DFT results

Task: estimate the HSE06 result for triclinic Ba₁₂MoSn₂SbP₁₂ (space group P1).
Answer: theoretical direct band gap 0.64 eV

Q: What does HSE06 give for hexagonal boron nitride (space group P6₃mc)?
A: The theoretical direct band gap is 9.31 eV and the crystallographic density Dx is 3.54 g/cc.
Experiment gives BN (amorphous) a density of 2.28 g/cm³. Experiment gives BN (hexagonal (h-BN), P63/mmc) a smallest direct gap of 6.45 eV (film, doped, 300 K, photocurrent excitation spectroscopy).